## TiNiCuAl (space group Imm2)
MACE-MPA-0 (machine-learned potential) results
volume: 13 Å³ per atom

## NbRh8 (space group I4/mmm)
DFT (r2SCAN) results
volume: 14 Å³ per atom

## La3Cu2 (space group I4/mmm)
DFT-PBEsol results
volume: 25 Å³ per atom

## Cs₄AgBr₃ (space group Cmmm, No. 65)
DFT-PBEsol results
volume: 47 Å³ per atom

## TaMo7 (space group R-3m)
DFT (r2SCAN) results
volume: 16 Å³ per atom

## Y4AgIn (space group P4/mmm)
PET-OMat-S (machine-learned potential) results
volume: 28 Å³ per atom

## K₂PtTeSe (space group C2/m, No. 12)
hybrid DFT (HSE06) results
volume: 30 Å³ per atom

## HfTa (space group Pm3̄m, No. 221)
MS0 results
volume: 19 Å³ per atom

## Cd4OS3 (space group Pmn21)
DFT (r2SCAN) results
volume: 23 Å³ per atom

## rhombohedral BiAlO₃
SevenNet-0 (machine-learned potential) results
volume: 11 Å³ per atom

## NaTe (space group Pbam, No. 55)
DFT-PBEsol results
volume: 28 Å³ per atom

## orthorhombic calcium tin oxide
DFT (r2SCAN) results
volume: 12 Å³ per atom
expt.: volume = 12.42 Å³/atom (diffraction)

## calcium metavanadate (CaV₂O₆) (space group C2/m, No. 12)
hybrid DFT (HSE06) results
volume: 15 Å³ per atom

## LaFeGe3 (space group I4mm)
PET-OMat-S (machine-learned potential) results
volume: 19 Å³ per atom
expt.: volume = 19.01 Å³/atom (295 K, diffraction)

## Ba₂SrTi₂O₇ (space group Cmmm, No. 65)
rigid-ion Morse (force field) results
volume: 14 Å³ per atom

## Ti₄Nb₃ (space group I4/mmm, No. 139)
DFT (r2SCAN) results
volume: 17 Å³ per atom